According to PBE, TbMg₂ (space group #191) has a V/N of 26.2 Å3/atom. Experiment gives TbMg2 (P63/mmc) a volume of 26.26 Å³/atom (diffraction).
According to PBE, RhAs₂ (space group #14) has a total magnetic moment per atom of 0.00 μ_B/atom.
According to r²SCAN, Na3PtAu2 (space group Cmcm) has a heat of formation of -0.34 eV per atom.
According to PBEsol, NaNi₂AlO₆ (space group #12) has a PBEsol percentage of the other modes' thermal expansion cancelled at 300 K by phonons that stiffen on expansion of 0.0 %.
According to r²SCAN, NaZnN (space group #31) has a crystal density of 4.03 g/cm3, an atomisation energy per atom of 2.58 eV per atom and a Fermi-level density of states of 0.015 per eV per atom.
According to r²SCAN, GdAuGa (space group #44) has a highest magnetic moment on any atom of 7.12 Bohr magnetons, a magnetization of 0.01 T, a Fermi-level spin polarization magnitude of 6 % and an energy gain of the FM state over the most stable alternative spin configuration of 0.0 meV per magnetic atom.
At the r²SCAN level, LiNiIn₂ (space group #225) shows a V/N of 16.1 Å3/atom.
At the r²SCAN level, RbNa₂Cd₃As₃ (space group #193) shows a crystal density of 4.61 g/cm3, an energy relative to the most stable decomposition products of 82 meV per atom and an atomisation energy per atom of 2.07 eV per atom.
According to r²SCAN, orthorhombic BaCu₂Se₂ has a bulk modulus of 63 GPa.
According to r2SCAN+U fit to orders, Monte Carlo, Ba2BiCoO6 (space group I4/mmm) (transition: Néel) has a Néel point from a spin-model fit to magnetic orders of 130 K.
According to r²SCAN, ScRuAl (space group #63) has a V/N of 16.5 Å3/atom.
According to RPBE, Zr₄IrSi₄ (space group #12) (compare: mixture) has a V_RPBE of 17.55 Å3/atom and a RPBE enthalpy of formation ΔH_f at 0 K of -0.976 eV per atom.
According to r2SCAN+rVV10, ordered Na₂ZnSn₀.₅Ge₀.₅ (space group #59) has a V/N of 24.2 Å3/atom.
At the HSE06 level, Cu₂BI₅ (space group #5) shows a calculated band gap of 2.98 eV.
According to PBE, Cs6HgP2Te (space group R-3m) has a V/N of 50.6 Å3/atom.
At the r²SCAN level, UGeO₄ (space group #141) shows a total magnetic moment per atom of 0.00 μ_B/atom.
According to DD-RSH-CAM with spin-orbit coupling, RbPF6 (space group R-3) has a calculated band gap of 15.34 eV.
According to r²SCAN, L12 Mn₃Sb (space group #221) has a crystal density of 7.32 g/cm3, an energy relative to the most stable decomposition products of 57 meV per atom, an atomisation energy per atom of 3.13 eV per atom and a Fermi-level density of states of 0.75 per eV per atom.
According to r²SCAN, OsReCl6 (space group P-31m) has a highest magnetic moment on any atom of 1.48 Bohr magnetons, a magnetization of 0.03 T and a Fermi-level spin polarization magnitude of 73 %.
At the r2SCAN+rVV10 level, LuMgPtTl (space group #216) shows a total magnetic moment per atom of 0.00 μ_B/atom.
At the r²SCAN level, ordered Na₀.₅Li₀.₅NiF₃ (space group #7) shows a crystal density of 4.00 g/cm3, an energy relative to the most stable decomposition products of 27 meV per atom and an atomisation energy per atom of 4.30 eV per atom.
At the r2SCAN+U level, CoCrO(PO₄) (space group #74) shows a heat of formation of -2.19 eV per atom.
According to r²SCAN, AgAl₅Se₈ (space group #111) has a total magnetic moment per atom of 0.00 μ_B/atom.
According to r²SCAN, Na2FeTeO6 (space group P21/c) has a crystal density of 5.07 g/cm3, an energy relative to the most stable decomposition products of 68 meV per atom and an atomisation energy per atom of 4.06 eV per atom.
According to r2SCAN+rVV10, CsGaTi2O6 (space group Immm) has a modulus of elasticity in shear of 32 GPa and a Young's modulus E of 85 GPa.
At the r²SCAN level, Li3Fe3Te2O12 (space group P2) shows a total magnetic moment per atom of 0.00 μ_B/atom.
At the r²SCAN level, RbMnO₄ (space group #88) shows a heat of formation of -1.57 eV per atom.
According to r2SCAN+U, Ni₂F₅ (space group #15) has a V/N of 11.2 Å3/atom.
At the TASK level, CaLuAlO₄ (space group #129) shows a TASK-calculated energy separation between the lowest direct gap and the fundamental gap of 0.23 eV.
At the r²SCAN level, WCoP (space group #189) shows a modulus of elasticity in shear of 140 GPa and a Young's modulus E of 361 GPa.
At the r2SCANh level, MgZn2N2 (space group P-3m1) shows a calculated band gap of 1.39 eV.
At the r²SCAN level, NaSrZn2Ge2 (space group P-3m1) shows a total magnetic moment per atom of 0.04 μ_B/atom.